DFT (PBEsol) run on Ru3Sb [Pmmn, No. 59] finished: mass per unit volume = 11.91 g/cc, ⟨d_NN⟩ = 2.673 Å, a-axis lattice constant = 4.431 Å, lattice constant b = 5.616 Å, length of lattice vector c = 4.761 Å, average nearest-neighbor distance at the 12-coordinate Ru site = 2.755 Å
DFT (PBE) run on MoReS2Se2, sheet, biaxial strain ε_∥ = +1% finished: DOS near E_F (about ±0.2 eV) = 0.556 states/eV per atom, energy relative to the unstrained structure = 1.604 meV per atom, mean normal membrane stress (tension positive) = 0.914 N/m
DFT (PBEsol) run on HgCd2S2Se [P3m1, No. 156] finished: formation energy = -0.46 eV atom⁻¹
MACE-MPA-0 (machine-learned potential) run on InAgBa6 [P-6m2, No. 187], under 1.5 GPa pressure finished: volume per atom = 40.5 Å³ per atom
PBE0 run on YSc2Al3N6 [Cm] finished: computed lowest direct bandgap = 4.599 eV
r2SCAN meta-GGA run on GaAlP2 [Cm] finished: hole eff. mass (directional harmonic avg.) = 0.353 m₀
DFT (PBEsol) run on Cu7Ni [C2/m, No. 12], (001) plane strained biaxially by -1.2% finished: DOS near E_F (about ±0.2 eV) = 0.385 states/eV per atom, energy relative to the unstrained structure = 3.804 meV per atom, mean in-plane normal stress in the tension-positive convention = -4.340 GPa
SevenNet-l3i5 (machine-learned potential) run on fcc indium finished: volume per atom = 27.6 Å³ per atom [expt.: In (I4/mmm): volume = 26.14 Å³/atom (diffraction)]
PET-OMAD-S (machine-learned potential) run on CuPtOSe [R3m, No. 160], (10-10) plane strained biaxially by -0.5% finished: volume per atom = 13.9 Å³ per atom
MACE-MPA-0 (machine-learned potential) run on Ga2InAs2Sb [P3m1, No. 156] (remark: without LO-TO splitting) finished: maximum zone-center phonon frequency (no LO-TO splitting) = 225 cm-1
RPBE run on Cu3Rh [R-3m, No. 166], lattice fixed to that of NiCu3 finished: DOS near E_F (about ±0.2 eV) = 0.634 states/eV per atom, average Fermi velocity = 4.481 10⁵ m/s
SevenNet-l3i5 (machine-learned potential) run on In2GaAlO6 [R3] finished: bulk modulus B_0 = 162 GPa